Calculations on CoCO3 in R-3c with PBEsol, at 300 K with vibrations, on the crystal relaxed again in that yield a volume of 9.2 Å³ per atom. Experimentally, it has a volume of 9.37 Å³/atom (diffraction).

With optB86b-vdW, we obtain for Rb3Nb2AsSe11 in Cc a volume of 28.9 Å³ per atom. Experimentally, Rb3Nb2AsSe11 (Cc) has a volume of 29.12 Å³/atom (diffraction).

With rVV10, we obtain for K2Mg(CO3)2 in R-3m a volume of 12.1 Å³ per atom.

Calculations on cubic Rb2TeBr6 with r²SCAN+rVV10 yield a volume of 34.0 Å³ per atom.

Calculations on neodymium boride (NdB4) in P4/mbm with MACE-MPA-0 (a learned potential that was trained on PBE), at its own relaxed structure and not DFT's yield a volume of 10.8 Å³ per atom. In experiments on it, the volume is 10.56 Å³/atom (diffraction).

With optB88-vdW, we obtain for BaCuSF in P4/nmm a volume of 19.1 Å³ per atom.

With revPBE+D3, we obtain for Ba3GeS5 in Pnma a volume of 27.0 Å³ per atom. As measured, Ba3GeS5 (Pnma) has a volume of 27.49 Å³/atom (296 K, diffraction).

Calculations on CuV2S4 in Fd-3m with vdW-DF3-opt2 yield a volume of 16.6 Å³ per atom.

With DFT-LDA, we obtain for NaCrSi2O6 in C2/c a volume of 10.1 Å³ per atom. In experiments on it, the volume is 10.46 Å³/atom (diffraction).

With BEEF-vdW, we obtain for neodymium aluminum germanide (NdAlGe) in I4_1md a volume of 22.5 Å³ per atom.

With AM05, we obtain for BaZnOS in Cmcm a volume of 19.1 Å³ per atom. In experiments on it, the volume is 19.47 Å³/atom (240 K, diffraction).

Calculations on GdFe3(BO3)4 in R32 with DFT (PBEsol) yield a volume of 9.9 Å³ per atom. As measured, it has a volume of 9.87 Å³/atom (297 K, diffraction).